Compound & Symmetry & System & Method & Result & measured \\
\hline
GaSiO3 & P-31m & - & r2SCAN+rVV10 & DOS effective mass of electrons m$_{de}$ 0.43 m_e; DOS effective mass m$_{d}$* for holes 0.88 m_e; minimum energy separation to the next conduction band for states near the CBM 1.85 eV; lightest principal electron mass 0.34 m_e; maximum directional electron effective mass 0.50 m_e; absolute CBM offset between spin channels 0.00 eV & - \\
Mg4Nb2O9 & P-3c1 & - & a hybrid's calculation of manganese's light (HSE06 ΔSCF on r2SCAN+U's structure, scaled to measurement) & Mn²⁺ emission energy 1.821 eV & - \\
Ta$_{3}$AlC$_{2}$ MAX phase & - & dilute Ca solute & r²SCAN & calcium heat of solution 1.49 eV; E$_{sol}$(Ca) at the solubility limit 2.19 eV; Ca impurity relaxation volume Ω$_{rel}$ 8.0 Å³ & - \\
ordered Bi$_{2}$Te$_{2.5}$S$_{0.5}$ & Cm & - & a fit to the RPA's screening (on r2SCAN's bands) & inverse screening length μ 1.15 Å⁻¹ & - \\
Ni$_{2}$Ge (dinickel germanide) & Pnma & - & LDA & ΔE$_{f}$ -0.4 eV per atom & formation enthalpy -26.3 kcal/mol (298 K) \\
S1 Te2 Y2 & Fddd & - & r2SCAN+rVV10 & V/N 31 Å^3/atom & - \\
Sc3Ir5Si2 & P4/mbm & (211) surface & r2SCAN+rVV10 & surface energy σ 2.4 J m⁻² & - \\
Cr1 Te26 Zr27 & Amm2 & - & r²SCAN & maximum local magnetic moment 4.00 μB; volume magnetization μ$_{0M}$ 0.06 T; Fermi-level spin polarization magnitude 26 %; energy by which FM order is favored over the best competing order 9 meV per magnetic atom & - \\
Y$_{2}$GeO$_{5}$ (yttrium oxyorthogermanate) & C2/c & - & r²SCAN & ΔE$_{f}$ -3.2 eV per atom & - \\
Ba24 Ge7 O40 P1 & I$\bar{4}$m2 & - & r2SCANh & V/N 17 Å^3/atom & - \\
In1 N4 P1 Zn2 & Pmn2$_{1}$ & - & HSE06 & computed minimum direct band gap 2.85 eV; computed energy gap including spin-orbit interaction 2.85 eV; calculated density 6.00 g/cm3; signed distance to the hull of all other phases (positive above) -4 meV per atom & - \\
GeSe$_{2}$ (germanium(IV) selenide) & Fdd2 & - & r²SCAN & ion-clamped dielectric constant (r²SCAN) 6.11 & - \\